Computed values

r2SCAN+rVV10, for the best-conducting or the mean polarisation run on LaCl (space group P63/mmc), wavelength: 633, thickness: 10 finished: ħω_p of the lowest plasmon (most conductive polarisation or polarisation average) = 5.30 eV
GGA-PBE run on Y2MgSn2 (space group P4/mbm) finished: computed energy band gap = 0.00 eV
r2SCAN, from the optical spectrum run on B2 MgAu finished: conduction-electron plasma energy = 9.00 eV
r²SCAN run on LiIn2P2 (space group R-3m) finished: ρ = 4.31 g/cm3, energy relative to competing phases = 24 meV per atom, atomisation energy per atom = 3.09 eV atom⁻¹
r²SCAN run on TlBiS2 (space group P63/mmc) finished: optical dielectric constant = 12.22, frequency of the lowest-lying optic mode at the zone centre = 28 cm-1, highest Γ-point phonon frequency including LO–TO splitting = 248 cm-1, average frequency ω_avg of the polar lattice vibrations = 63 cm-1
r2SCAN+rVV10 run on KBr3 (space group P3121) finished: ΔEf = -1.00 eV atom⁻¹
r²SCAN run on LaIr3B2 (space group P6/mmm) finished: ρ = 14.69 g/cm3, energy relative to competing phases = 41 meV per atom, atomisation energy per atom = 6.99 eV atom⁻¹, N(EF) = 0.32 per eV per atom
HSE06 with spin-orbit coupling where it matters run on LiBeSb (space group P63mc) finished: conduction-band effective mass = 0.35 m_e
r²SCAN run on Sc6Rh30Ge19 (space group P-6) finished: min. optical phonon freq. = 47 cm-1, highest zone-centre vibrational wavenumber excluding the longitudinal-optical (LO) shift = 305 cm-1, Sc vibrational wavenumber (in phase with its own images) = 122 cm-1
r²SCAN run on Li2ZnSn (space group F-43m) finished: V/N = 16.9 Å^3/atom [expt.: Li2ZnSn (Fm-3m): volume 18.38 Å³/atom (diffraction)]
HSE run on NaCa2AgAs2 (space group Pmc21) finished: computed min. direct gap = 1.03 eV, ρ = 4.36 g/cm3
r²SCAN run on Tl2MoO2F4 (space group Cm) finished: V/N = 16.7 Å^3/atom